DFT results

Within MS2, alpha-Sn is found to have a calculated electronic band gap of 0.0 eV. Experimentally, Sn (Fd-3m) has a band gap of 0.0 eV (α (gray tin), zero-gap).
Within GGA-PBEsol, ScInAlN3 (P3m1) is found to have a calculated electronic band gap of 1.6 eV.
WO3 (P-421m) (+1.2% biaxial strain in the (001) plane) was studied in BLYP, where its calculated electronic band gap equals 1.4 eV. As measured, WO3 (P21/c) has a band gap of 2.7 eV (n-type).
Within HSE, chalcopyrite ZnSiAs2 (on the lattice of ZnGeAs2) is found to have a calculated electronic band gap of 1.6 eV. In the lab, unstrained ZnSiAs2 (chalcopyrite, I-42d) shows a band gap of 1.74 eV (300 K).
Within GGA-PBE, RbKTiCl6 (F-43m) (-0.5% uniaxial strain along [001]) is found to have a calculated electronic band gap of 2.1 eV.
Within r²SCAN, Li4Nb3Ti (Im-3m, no. 229) (-3% biaxial strain in the (111) plane) is found to have a calculated electronic band gap of 0.0 eV.
Within HSE06@PBE, In2O3 (R3m, no. 160) is found to have a calculated electronic band gap of 1.8 eV. As measured, In2O3 (cubic, Ia-3) has a band gap of 2.8 eV.
Within revPBE, BAlAsSb (P3m1, no. 156) is found to have a calculated electronic band gap of 0.0 eV.
CuAlCl4 (P-42c) (+1% uniaxial strain along [001], other dimensions held) was studied in PBE+D3(BJ), where its calculated electronic band gap equals 2.6 eV. As measured, unstrained CuAlCl4 (P-42c) has an optical gap of 4.39 eV (powder, diffuse reflectance).
Within PBE+U, rutile-type NiF2 is found to have a calculated electronic band gap of 4.8 eV. Experiment gives it a band gap of 9.0 eV.
ZrMoN2 (P-6m2) (+0.5% biaxial strain in the (0001) plane) was studied in GGA-PBE, where its calculated electronic band gap equals 0.0 eV.
Within PW91, HgZnS2 (P3m1) (+1% biaxial strain in the (10-10) plane, other dimensions held) is found to have a calculated electronic band gap of 0.4 eV.
Ti7CN6 (R-3m, no. 166) (-2.4% uniaxial strain along [1-100]) was studied in GGA-PBEsol, where its calculated electronic band gap equals 0.0 eV.
Within GW (G₀W₀@PBE), AlGaIn2N4 (Cm, no. 8) is found to have a calculated electronic band gap of 1.2 eV.
Within mBJ, Pb2GeSiO8 (Cmm2) is found to have a calculated electronic band gap of 0.8 eV.
Within r²SCAN, ordered ScSe0.75S0.25 (Pm-3m, no. 221) is found to have a calculated electronic band gap of 0.0 eV.